First-principles data

Ir₅NiMg₂B₂ (P4/mbm, #127)
functional: r2SCAN
bulk modulus K: 243 GPa

GeSi₄H₂ (Cmcm, #63), (100) surface
functional: r2SCAN+D4
VBM depth below vacuum: 4.62 eV

RbNdF4 (R-3m)
functional: r2SCAN+U
enthalpy of formation: -3.94 eV/atom

Ga₅Li₃N₆ (Cm, #8)
functional: HSE06
calculated smallest direct gap: 2.81 eV
mass density: 5.15 g/cm³

lead tellurite (P4₁, #76)
functional: HSE06
calculated smallest direct gap: 4.14 eV
calculated band-gap energy (incl. SOC): 3.63 eV

Cu₂Sr₃O₆ (I4/mmm, #139)
functional: r2SCAN
first-step weight loss due to O₂ release: 2.2 %

PbGaPt₄Y₂ (P-3m1, #164), (01-13) surface
functional: PBEsol
work function φ: 3.88 eV

Sn₃NiPr (Cmmm, #65), (111) surface, treated as non-magnetic
functional: r2SCAN
surface energy per unit area: 0.95 J/m2

orthorhombic strontium plumbate (Pnma, #62)
functional: r2SCAN
calculated hydrostatic band-gap deformation potential (∂Eg/∂ ln V): -3.03 eV
bandgap shift per unit pressure: 24.4 meV per GPa
calculated volume deformation potential of the minimum direct band gap: -3.03 eV

Li₂B₃C₃ (P6₃/mcm, #193), face: (0 0 1)
functional: PBEsol
average surface energy γ_avg of the Wulff particle: 1.45 J/m2
Wulff area fraction of the main facet family: 45 %
flatness of the minimum-surface-energy crystal shape: 2.46
degree of elongation of the equilibrium particle shape: 1
degree of sphericity of the equilibrium crystal habit: 0.82
formation energy of a 5-nanometer particle: -0.061 eV/atom

BaSr3Te2Se2 (R-3m)
functional: r2SCAN
mass density: 4.73 g/cm³
decomposition energy (negative if stable): 28 meV per atom
atomization energy per atom: 4.33 eV/atom

Pt₆RhGe (Amm2, #38)
functional: r2SCAN
remark: the magnetic order is undecided
magnetization M: 0.20 μB per atom

orthorhombic PdSe2 (Pbca)
functional: r2SCAN+rVV10
volume per atom: 21.9 Å³/atom
expt.: volume 21.20 Å³/atom (diffraction)

ordered Ba₀.₅Ca₀.₅Te (P-3m1, #164)
functional: HSE06
calculated smallest direct gap: 2.70 eV
calculated band-gap energy (incl. SOC): 1.76 eV

silver niobium oxide (R-3, #148)
functional: r2SCAN
mass density: 6.12 g/cm³
decomposition energy (negative if stable): 11 meV per atom
atomization energy per atom: 5.65 eV/atom
expt.: AgNbO3 (phase not stated): density 6.8 g/cm³ (theoretical (X-ray) density)

Sn₃CuNi₁₆GePTeSe (I4mm, #107)
functional: r2SCAN
enthalpy of formation: -0.22 eV/atom